Calculated properties

Compound	Symmetry	Functional	Remark	Result	experiment
GaAsO3	P6_322	DFT-HSE06	-	calculated least direct gap 5.03 eV	-
CaHfO3	Cmcm	DFT-HSE06	-	calculated least direct gap 4.88 eV	-
CoMn3O4	Cmmm	r²SCAN+U	-	calculated least direct gap 2.10 eV	-
TbMnCrO6	Cmcm	r²SCAN+U	4f levels left out	calculated least direct gap 1.22 eV	-
RbNaNi2F6	R32	DFT-HSE06	-	calculated least direct gap 6.25 eV	-
Ba3Hf2O7	I4/mmm	DFT-HSE06	-	calculated least direct gap 5.28 eV; density 7.72 g/cm³; energy above competing phases -1 meV/atom	-
Cs2CO3	P6_3/mmc	DFT-HSE06	-	calculated least direct gap 4.89 eV	-
ZnIr2S4	Fd-3m	DFT-HSE06	-	calculated least direct gap 2.13 eV	-
BaF2	P-6	DFT-HSE06	-	calculated least direct gap 8.03 eV; density 4.89 g/cm³; energy above competing phases 73 meV/atom	BaF2 (fluorite, Fm-3m): smallest direct gap 11.0 eV (single crystal, Γ15-Γ1 interband transition, above exciton peak, reflection spectra), density 4.83 g/cm³
PbSnO2	Pmma	r²SCAN+rVV10	-	calculated least direct gap 0.58 eV	-
TlAgHgO2	C2/c	DFT-HSE06	-	calculated least direct gap 2.61 eV	-
ordered Hg0.5Cd0.5Se	P3_221	DFT-r2SCAN	-	calculated least direct gap 1.27 eV	-
Y2NiRuO6	P21/c	r²SCAN+U	-	calculated least direct gap 0.46 eV	-
Li2ZnO2	Cm	DFT-HSE06	-	calculated least direct gap 4.08 eV; density 3.76 g/cm³; energy above competing phases 43 meV/atom	-
orthorhombic SrPbO3	-	DFT-HSE06	-	calculated least direct gap 1.38 eV; calculated band gap with spin-orbit coupling 1.36 eV	band gap 1.76 eV (optical)
NaCoGeO4	P2/c	DFT-r2SCAN	-	calculated least direct gap 2.36 eV	-